DFT results

In experiments on CaSe (Fm-3m), the highest zone-centre phonon is 168 cm⁻¹ (single crystal, infrared reflection). Calculations on rock-salt CaSe [Fm-3m] with RPBE (remark: without LO-TO splitting) yield a top zone-centre optical mode of 156 cm-1.

Experiment gives CuI (F-43m) a highest zone-centre phonon of 133 cm⁻¹ (single crystal, 80 K, Raman). With vdW-DF3-opt2, we obtain for gamma-copper(I) iodide (remark: without LO-TO splitting) a top zone-centre optical mode of 133 cm-1.

With r2SCAN-L, we obtain for Ta2AlC MAX phase [P63/mmc, No. 194] (remark: without LO-TO splitting) a top zone-centre optical mode of 650 cm-1.

Measurements on BiSbO4 (C2/c) find a highest zone-centre phonon of 783 cm⁻¹ (powder, Raman). With LAK, we obtain for kyawthuite (bismuth antimonate) (remark: without LO-TO splitting) a top zone-centre optical mode of 768 cm-1.

Experiment gives Sb2Se3 (Pnma) a highest zone-centre phonon of 213 cm⁻¹ (at 300 K, by Raman spectroscopy, on a single crystal). Calculations on orthorhombic antimony selenide with PBEsol (remark: without LO-TO splitting) yield a top zone-centre optical mode of 215 cm-1.

Experiment gives LiCl (Fm-3m) a highest zone-centre phonon of 201 cm⁻¹ (film, far-infrared transmission). With LAK, we obtain for B1 lithium chloride (remark: without LO-TO splitting) a top zone-centre optical mode of 183 cm-1.

With HSEsol, we obtain for wurtzite cadmium selenide (remark: without LO-TO splitting) a top zone-centre optical mode of 191 cm-1.

As measured, GaP (F-43m) has a highest zone-centre phonon of 364.8 cm⁻¹ (far-infrared ellipsometry). With r2SCAN-L, we obtain for zinc-blende gallium phosphide (remark: without LO-TO splitting) a top zone-centre optical mode of 354 cm-1.

With BEEF-vdW, we obtain for Co1 Li3 Mn1 Ni1 O6 [C2, No. 5] (remark: without LO-TO splitting) a top zone-centre optical mode of 561 cm-1.

With rev-vdW-DF2, we obtain for Y-123 (yttrium barium copper oxide) (remark: without LO-TO splitting) a top zone-centre optical mode of 574 cm-1.

As measured, Nd2CuO4 (I4/mmm) has a highest zone-centre phonon of 510 cm⁻¹ (single crystal, 300 K, infrared reflectance). Calculations on T′-neodymium cuprate [I4/mmm, No. 139] with PBEsol (remark: without LO-TO splitting) yield a top zone-centre optical mode of 513 cm-1.

With HSE06+D3, we obtain for orthorhombic aluminum tungstate (remark: D3 may have made this false; without LO-TO splitting) a top zone-centre optical mode of 1091 cm-1.